Benchmark for C6H8N2OS (P21/c)

Volume: calculated: r2SCAN+rVV10 9.93 Å³/atom | lab: 10.33 Å³/atom (150 K, diffraction); 9.50 Å³/atom (173 K, diffraction)